DFT results

In4PAs3 (space group Pmm2), -1.2% biaxial strain in the (001) plane
functional: r2SCAN+D3(BJ)
calculated band gap: 0.33 eV

CdZn3O4 (space group Cm)
functional: DFT (PBE)
mean electron effective mass: 0.08 electron masses

β-H$_{2}$NiO$_{2}$
functional: r2SCAN+rVV10
elastic constant C44: 39.40 GPa
largest spin moment on one atom: 1.677 μB
Poisson's ratio (Hill average): 0.244
observed: ordered moment = 2 μB (beta, brucite type, powder, for Ni, neutron diffraction)

CaMgF$_{4}$ (space group No. 123)
functional: DFT-LDA
volume: 11.0 Å³ per atom

ZrTe$_{2}$ (space group No. 164)
functional: r2SCAN+rVV10
lowest optical phonon at the zone centre (negative if imaginary): 103.4 cm⁻¹

BeSeO$_{4}$ (space group No. 82)
functional: DFT (PBEsol)
density: 3.214 g/cm³
mean distance to the nearest neighbour: 1.634 Å
lattice constant a: 4.703 Å
lattice constant c: 7.099 Å

fluorite-type Al$_{2}$Cu
functional: DFT-LDA
lowest optical phonon at the zone centre (negative if imaginary): 273.0 cm⁻¹

GeZn3O4 (space group P3m1)
functional: DFT (PBE)
formation energy: -1.23 eV per atom

ordered Zr$_{0.5}$Ti$_{0.5}$O$_{2}$ (space group No. 119), (001) in-plane biaxial strain of -1%
functional: DFT (PBEsol)
energy relative to the unstrained cell: 2.210 meV/atom
mean in-plane stress, positive in tension: -2.613 GPa

Pb$_{2}$SeCTe$_{5}$ (space group No. 156), under an applied pressure of 2 GPa
functional: rev-vdW-DF2
remark: doubtful: the result may have an error that comes from the set-up or the analysis
mean distance from the Pb site to its first shell of neighbours: 3.131 Å

Os (space group No. 194), under an applied pressure of 5 GPa
functional: DFT (PBE)
density of states within about 0.2 eV of the Fermi level: 0.581 states/eV per atom
mean Fermi velocity: 8.108 10⁵ m/s

ordered MoS$_{0.25}$Se$_{1.75}$ (space group No. 156), (0001) in-plane biaxial strain of -2%
functional: PET-MAD-S 1.6+D3(BJ) (machine-learned potential)
volume: 19.7 Å³ per atom

Ti (space group Fm-3m)
functional: DFT-LDA
elastic constant C44: 53.96 GPa
Poisson's ratio (Hill average): 0.388
longitudinal speed of sound in a polycrystal: 5.784 km/s
transverse speed of sound in a polycrystal: 2.470 km/s
elastic Debye temperature: 329.1 K
observed: Ti (P63/mmc): Poisson's ratio = 0.32 (polycrystal, 295 K), longitudinal speed of sound = 6.004 km/s (polycrystal, 298 K, ultrasonic), transverse speed of sound = 3.125 km/s (polycrystal, 295 K); Ti (α, P63/mmc): Debye temperature = 420 K (calorimetric)

Na$_{6}$CSe (space group No. 187)
functional: DFT (PBE)
density of states within about 0.2 eV of the Fermi level: 0.214 states/eV per atom

Sr2ZrPbO6 (space group P4/mmm)
functional: AM05
volume: 14.8 Å³ per atom

Cs$_{2}$HfBr$_{3}$I$_{3}$ (space group No. 160)
functional: r2SCAN meta-GGA
remark: doubtful
mean electron effective mass: 1.42 electron masses

NaSnP (space group No. 129)
functional: r2SCAN meta-GGA
volume: 26.7 Å³ per atom

ordered LiMg$_{0.5}$Cd$_{0.5}$ (space group No. 194)
functional: DFT (PBE)
volume: 21.5 Å³ per atom

trigonal ordered GaTe0.25Se0.25S0.5 (space group P3m1)
functional: r2SCAN meta-GGA
remark: doubtful: it includes the strain energy of another functional's geometry
formation energy: -0.62 eV per atom

Sn$_{2}$CO$_{2}$ (space group No. 119)
functional: HSE06@PBE
calculated smallest direct gap: 1.335 eV

HfZrW$_{2}$Si$_{2}$ (space group No. 189)
functional: SevenNet-l3i5 (machine-learned potential)
remark: without LO-TO splitting
highest zone-center phonon frequency: 554 cm⁻¹

Pb$_{3}$GeSn$_{2}$ (space group No. 44), (010) in-plane biaxial strain of +3%
functional: r2SCAN meta-GGA
longest distance from Sn to its first shell of neighbours: 2.967 Å
strain normal to the (010) plane: -1.855 %

ordered Hg$_{0.5}$Zn$_{0.5}$Te (space group No. 160), +3% equibiaxial strain in (0001), other strain components zero
functional: rev-vdW-DF2
lowest optical phonon at the zone centre (negative if imaginary): 39.18 cm⁻¹

fcc Ni, under an applied pressure of 4.5 GPa
functional: MEAM (force field)
enthalpy relative to the hcp structure: -21.17 meV/atom

In$_{2}$Al$_{2}$As$_{3}$Sb (space group No. 6)
functional: PET-MAD-S 1.6 (machine-learned potential)
elastic Debye temperature: 269.1 K

ordered AlP$_{0.5}$As$_{0.5}$ (space group No. 160), -1.5% uniaxial deformation along [0001]
functional: DFT (PBE)
mean transverse strain: 0.319 %

CoNi$_{2}$Si$_{6}$ (space group No. 71), (001) in-plane biaxial strain of -1%
functional: DFT (PBEsol)
lattice constant a: 3.744 Å
lattice constant b: 5.279 Å
lattice constant c: 11.43 Å
density: 5.069 g/cm³
mean distance to the nearest neighbour: 2.293 Å
shortest distance from Si to its first shell of neighbours: 2.289 Å

CdMg$_{2}$ZnO$_{4}$ (space group No. 6)
functional: r2SCAN meta-GGA
calculated band gap: 1.96 eV

SrCd2As2 (space group P-3m1), -2.4% biaxial strain in the (0001) plane
functional: HSE06@PBE
calculated band gap: 0.95 eV

Mo2S3Te, sheet
functional: RPBE
calculated band gap: 1.28 eV

Co (space group No. 229)
functional: SevenNet-0 (machine-learned potential)
remark: doubtful: the cell is unstable against strain in DFT
bulk modulus: 84 GPa
observed: Co (P63/mmc): bulk modulus = 191.4 GPa (300 K)

half-Heusler NbFeSb
functional: DFT (PBEsol)
volume: 17.0 Å³ per atom